Crystal	Symmetry	Case	Method	V/N [Å³/atom]	expt.
monoclinic Al2PdCuHf2	C2/m	-	HISS	16.4	-
rhombohedral Al2Na5	R-3m	-	BEEF-vdW	27.0	-
CuPt-ordered GaP0.5As0.5	-	-	r²SCAN	21.5	-
tetragonal MgAg2SiO4	I-42m	-	r²SCAN+rVV10	12.7	-
antiperovskite Ca3SnO	Pm-3m	-0.75% biaxial strain in the (111) plane	rSCAN	22.1	unstrained Ca3SnO (Pm-3m): volume = 22.59 Å³/atom (diffraction)
monoclinic ordered AgInSe1.5S0.5	Pm	-	MS0	27.5	-
tetragonal Ga4Co3Mn	P4/mmm	-	MACE-MPA-0 (machine-learned potential)	12.4	-
monoclinic ScClIBr	C2	-	vdW-DF3-opt1	31.5	-
K2PdSe2	Immm	-	PBEsol	26.3	-
trigonal Bi2STeCl2	P3m1	uniaxially strained by +1% along [0001]	r²SCAN+D3(BJ)-ATM	31.0	-
tetragonal ReTa5	P4/mmm	-	HSEsol	17.0	-
tetragonal Ag2MgGeSe4	I-42m	-	PBEsol	25.3	-
cubic PtWTi2	Fm-3m	-	PBEsol	15.1	-
cubic Ti4Si3C	Pm-3m	-	PBEsol	14.5	-
trigonal Zn5MgS4Se2	P3m1	(0001)-plane biaxial strain: +2%	optPBE-vdW	22.6	-
cubic Cu2LuMg	Fm-3m	-	r²SCAN	17.2	-